1. Hf3CoPd2Ge3 (Amm2): SevenNet-0 (machine-learned potential) shear modulus (Hill average) 37.16 GPa, Young's modulus (Hill average) 103.0 GPa
2. TiWSi4 (Amm2): MACE-MPA-0 (machine-learned potential) (remark: doubtful: it relaxed to a cell whose proportions differ from the given one's by over 8%) shear modulus (Hill average) 71.94 GPa, Young's modulus (Hill average) 184.5 GPa
3. Cd2InGaO5 (P6_3/mmc, #194): SevenNet-l3i5 (machine-learned potential) shear modulus (Hill average) 29.38 GPa, Young's modulus (Hill average) 81.96 GPa, elastic constant C11 163.7 GPa, elastic constant C12 105.4 GPa, elastic constant C13 105.3 GPa, elastic constant C33 223.1 GPa
4. NiO (R-3m, #166): SevenNet-l3i5 (machine-learned potential) shear modulus (Hill average) 81.65 GPa, Young's modulus (Hill average) 209.2 GPa, Poisson's ratio (Hill average) 0.281, longitudinal speed of sound in a polycrystal 6.378 km/s, transverse speed of sound in a polycrystal 3.521 km/s, elastic Debye temperature 553.2 K; vs experiment: shear modulus = 90.5 GPa (trigonal, single crystal, 296 K, Hill average from single-crystal constants, ultrasonic pulse), Young's modulus = 231.9 GPa (single crystal, 298 K, Voigt-Reuss-Hill average of measured pseudocubic elastic constants), Poisson's ratio = 0.278 (trigonal, single crystal, 296 K, Hill average from single-crystal constants, ultrasonic pulse), longitudinal speed of sound = 6.58 km/s (trigonal, single crystal, 296 K, Hill average from single-crystal constants, ultrasonic pulse), transverse speed of sound = 3.651 km/s (trigonal, single crystal, 296 K, Hill average from single-crystal constants, ultrasonic pulse), Debye temperature = 579.2 K (trigonal, single crystal, 296 K, from elastic constants, ultrasonic pulse)